Crystal; Space group; System; Functional; Remark; Result; measured
rutile osmium dioxide; -; -; rVV10; -; cell volume per atom 11 Å^3/atom; volume 10.75 Å³/atom (diffraction)
indium monotelluride; Fm-3m; -; optB88-vdW; the same as without the splitting, since it is a metal in optB88-vdW; highest phonon frequency as q → 0 including the nonanalytic term 80.4 cm⁻¹; -
K2EuGeSe5; P21/c; -; B3LYP; -; theoretical bandgap 2.0 eV; band gap 1.84 eV (monoclinic)
neodymium aluminate perovskite; R-3c; -; PBE0; -; enthalpy of formation -3.4 eV/atom; formation enthalpy -1794.1 kJ/mol, or -3.7189 eV/atom (perovskite, 298 K)
Cs2In2(Te4O10)(TeO3)2; P-1; geometry: r2SCAN; LC-ωPBE; -; theoretical min. direct gap 9.64 eV; -
Th3Si2; P4/mbm; -; LAK; -; "lattice parameter a 7.928 Å; c lattice constant 4.249 Å"; a = 7.841, c = 4.166 Å (tetragonal)
natisite-type Li2TiGeO5; -; -; PBE; -; optical permittivity ε_opt 3.69; -
BaHgSe2; Pmc21; -; revPBE+D3; -; cell volume per atom 31 Å^3/atom; volume 30.76 Å³/atom (153 K, diffraction)
W10O29; P2/m; -; r²SCANh; -; cell volume per atom 14 Å^3/atom; volume 13.67 Å³/atom (diffraction)
KAg11V4O16; Pbca; -; revPBE+D3; -; enthalpy of formation -1.1 eV/atom; -
chalcanthite (CuSO4·5H2O); -; -; r2SCAN; -; theoretical min. direct gap 1.60 eV; -
PbFCl-type strontium fluorochloride; -; -; r2SCAN; -; "c33 75.3 GPa; c44 29.7 GPa; c66 31.5 GPa"; C33 76.8 GPa (ultrasonic and Brillouin scattering), C44 28.7 GPa (ultrasonic and Brillouin scattering), C66 31.5 GPa (ultrasonic and Brillouin scattering)
rock-salt hafnium carbide; Fm-3m; -; LAK; -; lattice parameter a 4.671 Å; a = 4.64 Å (powder, X-ray diffraction)
K2Au2SnS4; P-1; -; B3LYP; -; cell volume per atom 36 Å^3/atom; volume 26.85 Å³/atom (diffraction)
NiO; Fm-3m; -; vdW-DF-cx; -; "polycrystalline shear modulus G 77.5 GPa; isotropic modulus of elasticity E 208 GPa; isotropic Poisson's ratio 0.339; c11 388 GPa; c12 129 GPa; c13 129 GPa"; shear modulus 90.8 GPa (at 298 K, from the elastic constants), Young's modulus 220 GPa (298 K, fully dense), Poisson's ratio 0.28 (single crystal, 298 K), C11 334 GPa (read from graph), C12 125 GPa (NaCl-type, 296 K)
potassium metasilicate; P2_1/c; -; revPBE+D3; -; "lattice parameter a 6.301 Å; lattice parameter b 12.839 Å; c lattice constant 15.796 Å; lattice angle β 107.54 degrees"; -
Ba2YInTe5; Cmc2_1; -; BEEF-vdW; -; "lattice parameter a 4.606 Å; lattice parameter b 20.680 Å; c lattice constant 14.449 Å"; a = 4.514, b = 20.087, c = 14.093 Å (153 K, X-ray diffraction, on the paper's own axes)
cesium silver indium chloride double perovskite; -; -; HSEsol; -; theoretical min. direct gap 2.33 eV; -
manganese(II) iodide; P-3m1; -; revPBE; it relaxed far from the starting structure; enthalpy of formation -0.5 eV/atom; formation enthalpy -242.7 kJ/mol (298 K)
HfAg; P4/nmm; -; optB88-vdW; -; "lattice parameter a 3.429 Å; c lattice constant 6.616 Å"; -
PbBrF; P4/nmm; -; LAK; -; enthalpy of formation -2.0 eV/atom; -
A15 trichromium silicide; -; -; revPBE; -; enthalpy of formation -0.3 eV/atom; formation enthalpy -138 kJ/mol (298 K)
beta-selenium tetrachloride; -; -; BEEF-vdW; -; "lattice parameter a 17.150 Å; lattice parameter b 10.312 Å; c lattice constant 15.433 Å; lattice angle β 116.87 degrees"; -
zinc arsenide; P4_2/nmc; -; B3LYP; -; "lattice parameter a 8.552 Å; c lattice constant 12.114 Å"; a = 8.33, c = 11.78 Å
orthorhombic samarium aluminate; -; geometry: r2SCAN-rVV10; r2SCAN; -; optical permittivity ε_opt 4.10; -
gupeiite (triiron silicide); -; -; optB86b-vdW; -; "c33 307 GPa; c44 151 GPa; c66 151 GPa"; C44 135 GPa (single crystal, 293 K, ultrasonic)
half-Heusler niobium iron antimonide; -; -; BLYP; -; lattice parameter a 6.048 Å; a = 5.95 Å (half-Heusler)
argyrodite-type Ag7AsS6; -; -; PBE; -; cell volume per atom 21 Å^3/atom; volume 20.52 Å³/atom (diffraction)
sodium borohydride; P4_2/nmc; -; revTPSS; -; "polycrystalline shear modulus G 10.6 GPa; isotropic modulus of elasticity E 26.9 GPa; isotropic Poisson's ratio 0.266"; -
Cs2CdGe3S8; P2_12_12_1; -; r2SCAN; -; cell volume per atom 30 Å^3/atom; volume 28.32 Å³/atom (293 K, diffraction)
hexagonal close-packed zinc; -; -; PBE+D3, Reuss's bound, as under hydrostatic pressure; -; bulk elastic modulus 76 GPa; bulk modulus 59 GPa
iron(II) iodide; P-3m1; at the r2SCAN+U+rVV10 geometry; PBE0; -; theoretical bandgap 3.2 eV; -